Simulation summary

Calculations on 1T-ZrS2 with r2SCAN+rVV10 yield a bulk modulus of 38 GPa. Measurements on ZrS2 (P-3m1) find a bulk modulus of 32.7 GPa (powder, synchrotron XRD without pressure medium). With r2SCAN+rVV10, we obtain for Cs5AgSb2 (R-3m, no. 166) a shortest Ag–Sb bond length of 2.66 Å, a shortest Cs–Sb bond length of 3.80 Å, a shortest Cs–Ag bond length of 3.81 Å and a NN Cs–Cs separation of 4.00 Å. With r²SCAN, we obtain for YPdCu2Ga4 (R-3m, no. 166) a bare conduction-electron plasma energy Ep of 5.36 eV, an unscreened plasma energy (minimum over polarisation directions) of 3.68 eV, a first (lowest) plasmon energy of 14.25 eV, a solar energy absorption of an opaque layer of 39 %, a daylight transmittance of a 10 nm film of 23 % and a hyperbolic bandwidth of 0.00 eV. With r²SCAN, we obtain for Mg2Pd3Au2 (C2/m) an optical reflectivity R at 450 nm of 53 %, an optical reflectivity R at 550 nm of 54 %, an optical reflectivity R at 633 nm of 57 % and an optical reflectivity R at 650 nm of 58 %. With r²SCAN, we obtain for TaRu5 (Cmmm, no. 65) an electronic density of states N(EF) with SO coupling of 0.92 per eV per atom and an E_coh with spin-orbit coupling of 6.44 eV atom⁻¹. Calculations on TlAgAu2F8 (I-4) with r²SCAN yield a shortest Au–F bond length of 1.93 Å, a shortest Ag–F bond length of 2.42 Å and a shortest Tl–F bond length of 2.84 Å. Calculations on Rb(O2)3 (C2/c, no. 15) with r²SCAN yield a net magnetization of 0.00 μB per atom. With r2SCAN+rVV10, we obtain for Cs2RbH3 (P-3m1, no. 164) a basal-plane hole effective mass of 0.94 mₑ and a hole mass parallel to the c-axis of 0.74 mₑ. With r²SCAN, we obtain for YIn2 (Cmmm, no. 65) an elastic constant C11 of 106 GPa, an elastic constant C12 of 37.4 GPa, an elastic constant C13 of 38.7 GPa, an elastic constant C22 of 98.1 GPa, an elastic constant C23 of 41.3 GPa and an elastic constant C33 of 103 GPa. Calculations on BaYPd8B2 (P6/mmm, no. 191) with r²SCAN yield a Vzz(Ba) of 7.67 ×10²¹ V/m², a Ba quadrupolar asymmetry parameter ηQ of 0.00, a magnitude of the Ba quadrupole coupling constant of 43.8 MHz, a highest NQR transition frequency for Ba of 21.9 MHz, a Vzz(Y) of 8.15 ×10²¹ V/m² and an Y quadrupolar asymmetry parameter ηQ of 0.00. Calculations on CaPt12B6 (R-3m, no. 166) with r²SCAN yield a Pt 5d orbital occupancy per atom of 8.9, a DOS-weighted average of E − EF over occupied Pt 5d states of -3.98 eV, a B 2p orbital occupancy per atom of 2.5 and a DOS-weighted average of E − EF over occupied B 2p states of -5.36 eV. Calculations on Mo2O2(PO4)(P2O7) (C2/c, no. 15) with r2SCAN+U yield a Mo magnetic moment of 0.27 μ_B. With r²SCAN, we obtain for ordered Rb0.75K0.25F (Pm-3m, no. 221) a shortest K–F bond length of 2.78 Å and a shortest Rb–F bond length of 2.78 Å. Calculations on Y2Mg2Cu15 (R-3m) with r²SCAN yield a plasma frequency of 4.95 eV, a Fermi velocity vF (rms) of 5.20 ×10⁵ m/s, a ρ0 × λ of 11.2 ×10⁻¹⁶ Ω m², a smallest principal plasma frequency of 4.91 eV, a maximum plasma frequency of 4.98 eV and a ρλ product along the best axis of 11.0 ×10⁻¹⁶ Ω m². With r²SCAN, we obtain for MgPdGa (P-6m2) a real part of the dielectric constant at a wavelength of 633 nm of -11 and an imaginary part of the relative permittivity at 633 nm of 22. With r²SCAN, we obtain for NaTi2SbO6 (P4mm, no. 99) an electron density-of-states effective mass of 3.8 mₑ, an effective conduction band density of states (300 K) of 1.9e+20 cm⁻³, an energy difference between the first and second conduction bands of 0.57 eV, an effective mass (holes) of 0.65 mₑ, an effective hole mass for density of states calculations of 0.67 mₑ and an effective density of states in the valence band at room temperature of 1.4e+19 cm⁻³. With r²SCAN, we obtain for NbFe4Ni (F-43m, no. 216) a dip position in the reflection spectrum of 410 nm and a reflectance at the dip minimum of 48 %. With r2SCAN+rVV10 shifted to the HSE06 gap, we obtain for C20H10Cl2N2O2 (P-1) a long-wavelength refractive index of 2.10, an optical permittivity ε_opt of 4.42, a n at 589 nm of 2.54, an optical birefringence (λ → ∞) of 0.875, a birefringence Δn at 589 nm of 1.440 and a direct-transition absorption onset at α = 1 × 10⁴ cm⁻¹ of 2.18 eV. With r²SCAN, we obtain for CaIrSiN (P4/nmm) a Vzz(N) of -1.10 ×10²¹ V/m², a N quadrupolar asymmetry parameter ηQ of 0.00, a magnitude of the N quadrupole coupling constant of 0.545 MHz and a highest NQR transition frequency for N of 0.409 MHz. Calculations on V2GaSn2 (Cmce, no. 64) with r²SCAN yield an electronic density of states at the Fermi level N(EF) of 0.30 per eV per atom. With r²SCAN, we obtain for La4RuZn (C2/c, no. 15) an imaginary part of the dielectric constant due to interband transitions at 3 eV of 12 and an imaginary part of the dielectric constant due to interband transitions at 5 eV of 6.4. With r2SCAN+U, we obtain for K2SrUCl8 (P2/m, no. 10) a magnitude of ms(U) with SOC of 1.76 μ_B and a total spin magnetic moment with spin-orbit coupling of 1.89 μB per formula unit. With r²SCAN, we obtain for Nb4Mn3Ru (Pmmm, no. 47) an optical reflectivity R at 450 nm of 61 %, an optical reflectivity R at 550 nm of 63 %, an optical reflectivity R at 633 nm of 61 % and an optical reflectivity R at 650 nm of 61 %. Calculations on Ba3Ga2 (Cmmm) with r²SCAN yield a mean atomic volume of 40.3 A^3/atom. With r²SCAN, we obtain for BaBiTeO6 (P312, no. 149) an electronic density of states N(EF) with SO coupling of 0.20 per eV per atom. Calculations on NaIn(IO3)4 (P2_1/c, no. 14) with r2SCAN+rVV10 yield a mean Bader effective charge QB of Na of 0.90 e, a mean Bader effective charge QB of In of 2.09 e, a mean Bader effective charge QB of I of 2.74 e and a mean Bader effective charge QB of O of -1.16 e. Calculations on SrAg4In4 (I4/m, no. 87) with r²SCAN yield a ρλ figure of merit along the worst transport axis of 23.3 ×10⁻¹⁶ Ω m². Calculations on Hf4C2SbAs (P-6m2, no. 187) with r²SCAN yield a Vzz(As) of -1.72 ×10²¹ V/m², an As quadrupolar asymmetry parameter ηQ of 0.00, a magnitude of the As quadrupole coupling constant of 12.9 MHz and a highest NQR transition frequency for As of 6.45 MHz. Calculations on NaCoAsCl6 (P312, no. 149) with r2SCAN+U shifted to the HSE06 gap yield a real part of the refractive index at 589 nm with the electric field perpendicular to c of 2.08 and a refractive index along the c axis at 589 nm of 2.01. Calculations on Ni5Cu2SiB2 (P4/mbm, no. 127) with r²SCAN yield a calculated Eg of 0.00 eV. With r2SCAN+rVV10, we obtain for ordered Mn2In2Se2.5S2.5 (Cm, no. 8) an average QTAIM atomic volume of Mn of 12.1 Å^3, an average QTAIM atomic volume of In of 19.8 Å^3, an average QTAIM atomic volume of Se of 32.8 Å^3 and an average QTAIM atomic volume of S of 26.7 Å^3. With r²SCAN, we obtain for Ho3Ni6Al2 (Im-3m, no. 229) a modulus of rigidity (G) of 58.6 GPa, an E of 150 GPa, a negative ratio of transverse to axial strain of 0.28, a ρ of 8.71 g cm⁻³, a bulk modulus under hydrostatic loading of 113 GPa and an A^U of 0.37.